First-principles data

| formula | space group | system | theory | remark | result | measured |
|---|---|---|---|---|---|---|
| tetragonal ordered GaAs0.8Sb0.2 | I-4m2, no. 119 | - | PBEsol | - | E_form -0.26 eV per atom | - |
| tetragonal Na3V6N11 | P4bm, no. 100 | [100] axis strained uniaxially by -2% | r2SCAN+D3(BJ) | - | hole effective mass (harmonic mean over directions) 1.633 m_0; E_strain 1.182 meV/atom; longitudinal stress in uniaxial tension (+) or compression (−) -1.382 GPa | - |
| orthorhombic YIn2GaSb4 | Pmm2, no. 25 | - | MACE-MPA-0 (machine-learned potential) | without LO-TO splitting | top zone-centre optical mode 160 cm^-1 | - |
| hexagonal K5NaS3 | P-62m, no. 189 | - | PBE | - | ρ_calc 1.719 g/cm^3; mean distance to the closest neighbouring atom 2.985 Å; lattice parameter a 8.659 Å; unit-cell parameter c 4.681 Å; first-shell ⟨d⟩ at the S site 2.638 Å | - |
| Bi2S3 (bismuth trisulfide) | - | two-dimensional structure, strained +2% along both in-plane axes | r2SCAN | - | EA 5.50 eV | - |
| trigonal Nb4WCN4 | P3m1, no. 156 | - | PET-OMat-S (machine-learned potential) | - | lowest zone-centre optic mode frequency (negative when imaginary) 88.93 cm^-1 | - |
| PbZrO3 | Amm2 | - | PBE | - | volume 15.0 Å³ per atom | volume = 14.36 Å³/atom (diffraction) |
| w-boron nitride | - | - | optB88-vdW | - | hole effective mass (harmonic mean over directions) 0.705 m_0 | - |
| VSnS4 | - | sheet | vdW-DF-cx | - | work function φ 5.88 eV | - |
| trigonal In4TeSe2S | P3m1, no. 156 | - | PBE+D3(BJ) | - | lowest zone-centre optic mode frequency (negative when imaginary) 14.67 cm^-1 | - |
| cubic Na4MoWO8 | F-43m, no. 216 | [110] axis strained uniaxially by +2.4% | r2SCAN | doubtful | hole effective mass (harmonic mean over directions) 5.366 m_0 | - |
| W4Ag | Fmmm | +1.2% biaxial strain in the (001) plane | PBE | - | distance from Ag to its farthest first-shell neighbor 3.300 Å; εzz (z normal to the (001) plane) -0.963 % | - |
| In4BrClI2 | Cm | at 0.5 GPa | PBEsol | without LO-TO splitting | top zone-centre optical mode 117 cm^-1 | - |
| soda niter (NaNO3) | - | +2.4% biaxial strain parallel to (0001) | PBE+D3 | - | volume 12.9 Å³ per atom | unstrained NaNO3 (R-3c): volume = 12.28 Å³/atom (diffraction) |
| Sc2Al3BN6 | P3m1 | - | MACE-MPA-0 (machine-learned potential) | - | volume 11.2 Å³ per atom | - |
| monoclinic TiPtS2Se2 | C2/m, no. 12 | - | r2SCAN+rVV10 | doubtful: it includes the strain energy of another functional's geometry | E_form -0.88 eV per atom | - |
| triclinic Li3ScAs2Mo2O14 | P-1, no. 2 | - | PBE | doubtful | hole effective mass (harmonic mean over directions) 2.678 m_0 | - |
| tetragonal ordered In0.5Al0.5Sb | P-4m2, no. 115 | ε = +2.4% along [001], all other strain components zero | PBE+D4 | - | hole effective mass (harmonic mean over directions) 0.062 m_0; E_strain 3.844 meV/atom; longitudinal stress in uniaxial tension (+) or compression (−) 1.610 GPa | - |
| TiSiC2 | P3m1 | P3m1 order with 12% unlike pairs | MACE-MPA-0 (machine-learned potential) | - | E_form -0.18 eV per atom | - |
| AuTlMn3O8 | Cm | - | vdW-DF-cx | - | E_form -1.45 eV per atom | - |
| monoclinic ZrTiGe2Si2 | P2, no. 3 | +1% biaxial strain parallel to (001) | r2SCAN | - | volume 16.5 Å³ per atom | - |
| tetragonal Zn7MnAs4 | P-42m, no. 111 | at a pressure of 1 GPa | PBE | - | magnetic moment per atom 0.18 μB/atom | - |
| Al2PSb | R3m | -2% uniaxial strain along [0001] | GLLB-SC | doubtful | electron effective mass 0.20 m_0 | - |
| tetragonal ordered Sn0.125Si0.375Ge0.5 | P-4m2, no. 115 | [001] axis strained uniaxially by +1.6% | GFN1-xTB (tight binding) | - | theoretical bandgap 0.22 eV | - |